[r²SCAN+rVV10] LaAcN2 (space group Pc), ISPIN = 1: calculated minimum direct band gap = 0.63 eV
[DFT-HSE06] Ca3Zn2Ta2SiO12 (space group I41/acd): calculated minimum direct band gap = 5.25 eV
[DFT-r2SCAN] (103)-oriented PdPt3Pb4 surface (space group P21/m): surface energy = 0.7 J/m2
[band alignment in G0W0 (on r²SCAN's bands)] (001)-oriented KAlTeSe surface (space group C2/c), against: water: G0W0 ionization potential = 6.38 eV, G0W0 electron affinity = 2.16 eV, G₀W₀ band-edge margin for HER at pH 7 = 1.86 eV, OER overpotential χ(O₂) supplied by the G₀W₀ valence band edge at pH 7 = 1.12 eV, limiting driving force for water splitting at pH 7 on the most stable surface (G0W0) = 1.12 eV
[DFT-r2SCAN] RbZrTi4NbSi10As2 (space group Pmmn): enthalpy of formation = -0.6 eV per atom
[r²SCAN+rVV10] CdIn4Sb4S (space group R3m), neutral sulfur vacancy defect (Vac_S): vacancy-induced change in total magnetic moment = 0.00 μB
[DFT-HSE06] indium oxide hydroxide (space group Pmn21): calculated band gap = 3.6 eV; vs lab value: optical gap = 3.7 eV (at an unstated temperature, by diffuse reflectance, on a powder)
[the study of adsorption in HSE06+D4 (starting from r²SCAN+rVV10's structures)] (001)-oriented W9S17 surface (space group C2/m), slab: large: HSE06-D4 adsorption energy of CO = -0.93 eV
[DFT-HSE06] Cu3Al3Si5P8Se4 (space group I-4): calculated band gap = 1.8 eV
[DFT-r2SCAN] SrY3Si4 (space group P21/m): modulus of rigidity = 58 GPa, Young's modulus of elasticity = 139 GPa
[r²SCAN+rVV10] Na7Mg8CdOF23 (space group P1): volume = 11 Å³/atom
[DFT-r2SCAN] La2AgPO2 (space group C2/m): optical dielectric constant calculated with r2SCAN = 6.85
[DFT-r2SCAN] Li2Zn3SnS6 (space group P-421m): modulus of rigidity = 24 GPa, Young's modulus of elasticity = 63 GPa
[DFT-HSE06] beta-Ge3N4 (space group P63/m): calculated minimum direct band gap = 3.74 eV, calculated E_g (with SOC) = 3.74 eV, ρ = 5.29 g/cm3, energy relative to competing phases = -87 meV atom⁻¹; vs lab value: Ge3N4 (phase not stated): density = 5.24 g/cm³ (298 K)
[DFT-r2SCAN] Ag7NiAl8Te15I (space group P1): modulus of rigidity = 18 GPa, Young's modulus of elasticity = 47 GPa
[DFT-r2SCAN] WSiO5 (space group C2/c) (remark: with most of the surface rearranged): elongation of the equilibrium crystal shape = 1.88, particle flatness (Wulff model) = 1.33, Wulff area fraction of the main facet family = 66 %, ⟨γ⟩_Wulff = 0.67 J/m2, energy of formation of a 5 nm nanocrystal = -2.476 eV per atom, ECS sphericity = 0.80
[r²SCAN+rVV10] GdMgZn2N16H32Cl8 (space group P2/m): magnetization M = 0.0 Bohr magnetons per atom
[r²SCAN, for the best-conducting or the mean polarisation] CaInN (space group P4/nmm), wavelength: 633, thickness: 10 (remark: above a zero of ε1 at 2.68 eV that is too damped to count): lowest plasmon energy ħω_p (highest-conductivity or averaged polarization) = 11.16 eV
[DFT-r2SCAN] Ti7N8 (space group R3m), hydrogen at an interstitial site (H_i): single-atom hydrogen binding energy in the host = 0.76 eV, partial atomic volume of a single added H atom = -0.2 Å^3, H-induced change in net cell magnetic moment (one atom added) = 0.00 μB
[r²SCAN+rVV10] Sc5Ge4Se14 (space group C2/m): magnetization M = 0.0 Bohr magnetons per atom
[r²SCAN+rVV10] (110)-oriented AsS3 surface (space group I213): surface energy = 0.5 J/m2
[DFT-r2SCAN] Nd3Y2Ge3 (space group P63/mcm) (remark: 4f moments left out; the magnetic order is undecided): magnetization M = 0.1 Bohr magnetons per atom
[DFT-r2SCAN] (312)-oriented Ba4Ga8Ge15 surface (space group I-42m) (remark: may be polar): surface energy = 1.0 J/m2
[DFT-r2SCAN] Li2BaSnSe4 (space group I-42m): ρ = 4.45 g/cm3, energy relative to competing phases = -34 meV atom⁻¹, cohesive energy per atom = 3.68 eV per atom